| Crystal | Symmetry | Case | Theory | Remark | Result | lab value |
|---|---|---|---|---|---|---|
| delafossite AgAlO2 | R-3m | at 1.5 GPa | PET-OMat-S (machine-learned potential) | - | average volume per atom 11.2 Å^3/atom | AgAlO2 (P63/mmc) at ambient pressure: volume = 11.09 Å³/atom (diffraction) |
| CsRbCu4V2S8 | Pm | - | LC-ωPBE | - | calculated energy gap 7.13 eV | - |
| La2Y2PSbBi2 | P2/m | -2.4% (100) biaxial strain | optB88-vdW | - | electronic density of states near the Fermi level (within about 0.2 eV) 0.164 states/eV per atom | - |
| NbWSe4 | Cm | on the lattice of NbWTe4 | rVV10 | without LO-TO splitting | ω_max(Γ) 254 1/cm | - |
| rock-salt silver monochloride | - | - | DFT (PBEsol) | - | average volume per atom 20.2 Å^3/atom | volume = 21.33 Å³/atom (diffraction) |
| MgGa2SiP4 | I-42m | - | r2SCAN meta-GGA | - | isotropically averaged refractive index n(λ → ∞) 2.951 | - |
| FrPb2F5 | I4/mmm | - | HSE06 hybrid DFT | - | ΔH_f -2.44 eV per atom | - |
| IrPd3 | I4/mmm | - | r2SCAN meta-GGA | - | electronic density of states near the Fermi level (within about 0.2 eV) 1.516 states/eV per atom; Fermi velocity averaged over the Fermi surface 2.805 10⁵ m/s; Drude plasma energy ħω_p averaged over directions 5.316 eV; ab-plane unscreened plasma frequency 5.907 eV; intraband plasma frequency ω_p (E ∥ c) 3.875 eV; mean ρ_0 × λ over crystal directions 7.480 10⁻¹⁶ Ω m² | - |
| Mg6NPSb2 | Fm-3m | - | DFT (PBEsol) | - | C44 37.47 GPa; ν_H 0.237; v_L (polycrystal) 5.747 km s⁻¹; transverse wave speed c_T in a polycrystalline solid 3.374 km s⁻¹; Debye temperature (elastic) 415.8 K | - |
| Hf2Mn3Ga | R-3m | +1% biaxial strain parallel to (0001), zero out-of-plane strain | r2SCAN meta-GGA | without LO-TO splitting | ω_max(Γ) 339 1/cm | - |
| ZrTiPd | P4/mmm | - | r2SCAN meta-GGA | - | crystal density 7.545 g/cc; average nearest-neighbor distance 2.825 angstrom; lattice parameter a 3.179 angstrom; c-axis lattice parameter 10.69 angstrom; mean first-shell distance at the Pd site 2.896 angstrom | - |
| MgPtNiZn | I-4m2 | - | DFT (PBEsol) | - | Debye temperature (elastic) 332.8 K | - |
| BeMg3Te4 | Cm | -1.5% [010] uniaxial strain | r2SCAN meta-GGA | - | energy difference ΔE with respect to the unstrained lattice 1.049 meV atom⁻¹; tension-positive uniaxial stress -0.738 GPa | - |
| NbSi4C2Ge3 | Imm2 | - | HSE06 hybrid DFT | - | lowest Γ-point phonon frequency excluding acoustic modes (imaginary reported as negative) 89.44 1/cm | - |
| strontium orthogermanate | P21/m | - | HSE06 hybrid DFT | - | calculated energy gap 5.38 eV | - |
| Mg2HfTiO6 | R3 | -1.5% [0001] uniaxial strain | r2SCAN-L | - | average volume per atom 10.6 Å^3/atom | - |
| CaMg2Cu3 | P4/mmm | - | WC | doubtful: it includes the strain energy of another functional's geometry | ΔH_f -0.03 eV per atom | - |
| K2SnZn2Te4 | C2/m | - | r2SCAN meta-GGA | - | ΔH_f -0.74 eV per atom | - |
| ZrRhAl5 | P4/mmm | - | HISS | - | calculated energy gap 0.00 eV | - |
| Lu4NbV3Si4 | I-42m | - | r2SCAN meta-GGA | doubtful: two programs disagree under PBEsol | magnetic moment per atom 0.21 μ_B/atom | - |
| Be5Cu | F-43m | - | DFT-LDA | - | ν_H 0.111; v_L (polycrystal) 9.613 km s⁻¹; transverse wave speed c_T in a polycrystalline solid 6.358 km s⁻¹; Debye temperature (elastic) 1030 K | - |
| SrFeIrP2 | I-4m2 | - | HSE06 hybrid DFT | - | electronic density of states near the Fermi level (within about 0.2 eV) 0.256 states/eV per atom; arithmetic mean of the Voigt and Reuss shear moduli 60.21 GPa; E_VRH 151.4 GPa; C11 259.3 GPa; C12 73.09 GPa; C13 56.69 GPa | - |
| B2NP | Pmn21 | - | DFT (PBEsol) | - | lowest Γ-point phonon frequency excluding acoustic modes (imaginary reported as negative) 201.8 1/cm; κ_l,avg (300 K) 77.34 W m⁻¹ K⁻¹; isotopically pure lattice thermal conductivity κ_pure at 300 K, averaged over x, y and z 82.12 W m⁻¹ K⁻¹ | - |
| Li2GeSe2Te | Imm2 | +3% biaxial strain parallel to (001), zero out-of-plane strain | HISS+SOC | - | calculated E_g (direct) 1.990 eV | - |
| AuSb | I4/mmm | - | r2SCAN meta-GGA | - | lattice parameter a 3.978 angstrom; c-axis lattice parameter 11.94 angstrom; crystal density 11.20 g/cc; average nearest-neighbor distance 2.813 angstrom | - |
| CsRbZnTe | F-43m | - | PBEsol+D3(BJ) | - | average volume per atom 36.9 Å^3/atom | - |
| Ag2LiRhH6 | Fm-3m | - | DFT (PBEsol) | - | bulk modulus B 81 GPa | - |
| GaBAs2 | P3m1 | - | r2SCAN meta-GGA | - | lattice parameter a 3.676 angstrom; c-axis lattice parameter 6.181 angstrom; crystal density 5.287 g/cc; average nearest-neighbor distance 2.186 angstrom; shortest center-to-vertex distance in the B coordination polyhedron 2.087 angstrom; distance from B to its farthest first-shell neighbor 2.222 angstrom | - |
| LiCa2AgCl6 | R3 | - | HSE06 hybrid DFT | - | calculated energy gap 5.29 eV | - |
| Ga5B3P8 | R3m | - | r2SCAN meta-GGA | - | average volume per atom 17.0 Å^3/atom | - |
| Hf2SnS2Se4 | P3m1 | +1.5% (0001) biaxial strain | PET-OMAD-S+D3(BJ) (machine-learned potential) | - | lowest Γ-point phonon frequency excluding acoustic modes (imaginary reported as negative) 24.15 1/cm | - |
| Sr3BAsO3 | P63/mmc | at the lattice parameters of Ca3BAsO3 | r2SCAN meta-GGA | - | average nearest-neighbor distance 1.991 angstrom; mean first-shell distance at the Sr site 2.496 angstrom | - |